DFT results

Task: estimate the HSE06 hybrid DFT result for 8H-SiC (P63mc) (-1.5% uniaxial strain along [0001]).
Answer: calculated direct band gap 3.880 eV
Experimentally, unstrained SiC (3C, F-43m) has a smallest direct gap of 5.8 eV (X5v-X1c critical point transition, assigned with band calculation, reflectivity).

Q: What does HSE06 hybrid DFT give for Br6CsIn2Y (R3) (using the CsLaIn2Br6 cell parameters) (remark: doubtful: two programs disagree under PBEsol)?
A: The calculated direct band gap is 4.262 eV.

Task: estimate the N12-SX result for HfO4Sr2 (Pbam) (+3% equibiaxial strain in (001), other strain components zero).
Answer: calculated direct band gap 5.119 eV

Task: estimate the HSE06 hybrid DFT result for Zn4STe3 (Cm).
Answer: calculated direct band gap 1.718 eV and hole conductivity effective mass (directional harmonic mean) 0.268 mₑ

Task: estimate the HSE06 hybrid DFT result for BrCl2K3 (P-3m1).
Answer: calculated direct band gap 5.739 eV

Task: estimate the DSH result for ordered Sc0.5In0.25Al0.25N (Pm) (+2% strain applied along the [010] axis).
Answer: calculated direct band gap 3.598 eV

Task: estimate the HSE06 hybrid DFT result for BGaP2 (P-4m2) (+1.6% strain applied along the [100] axis).
Answer: calculated direct band gap 1.345 eV

Q: What does GW (G₀W₀@r2SCAN) give for CaGa2Mg2N4 (Cm)?
A: The calculated direct band gap is 2.978 eV.

Task: estimate the TASK result for Al3NAs2 (I-4m2).
Answer: calculated direct band gap 1.231 eV

Task: estimate the HSE06 hybrid DFT result for Hg2ZnSeTe2 (Imm2) (at 6 GPa).
Answer: calculated direct band gap 0.651 eV

Q: What does DFT (PBEsol) give for BeCd3S4 (P-43m) (+1% equibiaxial strain in (001), other strain components zero)?
A: The calculated direct band gap is 1.631 eV.

Task: estimate the DFT (PBEsol) result for ordered Mg0.2Zn0.8Se0.8Te0.2 (Imm2).
Answer: calculated direct band gap 1.084 eV

Q: What does PBE0 give for ordered Si0.5Ge0.5O2 (I4_1md)?
A: The calculated direct band gap is 6.025 eV.

Task: estimate the HSE06 hybrid DFT result for Ag2PbS4Zn (I-42m) (at a pressure of 3 GPa) (remark: doubtful).
Answer: calculated direct band gap 0.490 eV

Task: estimate the HSE06 hybrid DFT result for Ca5MgS6 (C2/m).
Answer: calculated direct band gap 4.212 eV

Q: What does B3LYP give for Ca3S2Se (P-3m1)?
A: The calculated direct band gap is 4.392 eV.

Task: estimate the DD-r2SCANH+SOC result for ordered MgAl1.5In0.5O4 (Cm).
Answer: calculated direct band gap 6.835 eV

Task: estimate the HSE06 hybrid DFT result for AuSe2Y (R-3m) (using the YAuS2 cell parameters).
Answer: calculated direct band gap 3.221 eV

Task: estimate the r2SCAN+SOC result for Cd3S2SnTe2 (P3m1) (at a pressure of 6 GPa) (remark: doubtful: the gap is so narrow that the bands may be crossed or inverted).
Answer: calculated direct band gap 0.405 eV

Task: estimate the HSE12s result for ZrSSe (P3m1) (+3% biaxial strain in the (0001) plane).
Answer: calculated direct band gap 1.950 eV

Q: What does HSE06 hybrid DFT give for ordered AlP0.75As0.25 (P-4m2) (+2% equibiaxial strain in (001), other strain components zero)?
A: The calculated direct band gap is 2.184 eV, the strain-induced change in total energy is 9.814 meV atom⁻¹ and the average in-plane stress (tensile positive) is 3.643 GPa.

Q: What does AM05 give for BaCuSi2P3 (P21/m)?
A: The calculated direct band gap is 0.876 eV.

Q: What does HSE06 hybrid DFT give for Mg3V2O8 (magnesium orthovanadate) (Cmce) ((100)-plane biaxial strain: +1%)?
A: The calculated direct band gap is 4.950 eV.
When unstrained Mg3V2O8 (Cmce) is measured, the optical gap is 3.85 eV (fundamental absorption boundary, optical absorption).

Task: estimate the SCAN+rVV10 result for ZrSnS3Se (P3m1).
Answer: calculated direct band gap 1.472 eV

Task: estimate the HSEsol result for Si2Sn (P2/m).
Answer: calculated direct band gap 0.426 eV

Task: estimate the HSE06 hybrid DFT result for AgCd2GaS4 (I-42m).
Answer: calculated direct band gap 2.131 eV
Measurements on AgCd2GaS4 (Pmn21) find a band gap of 2.28 eV (single crystal, 297 K, optical absorption edge).

Task: estimate the B3LYP result for Al2O5Sn (Cmcm).
Answer: calculated direct band gap 5.529 eV

Q: What does TPSSh give for AlCdSbTe (R3m)?
A: The calculated direct band gap is 1.694 eV.

Q: What does HSE06 hybrid DFT give for ordered Mg0.25Hg0.75S0.5Te0.5 (Pm) ((001)-plane biaxial strain: +0.8%)?
A: The calculated direct band gap is 0.464 eV.

Task: estimate the mBJ result for Ge2O8SnTi (Imm2).
Answer: calculated direct band gap 3.228 eV

Task: estimate the HSE06 hybrid DFT result for Cd2S3Zn (P3m1).
Answer: calculated direct band gap 2.275 eV

Q: What does TASK give for HfO8Si2Sn (Cmmm)?
A: The calculated direct band gap is 4.674 eV.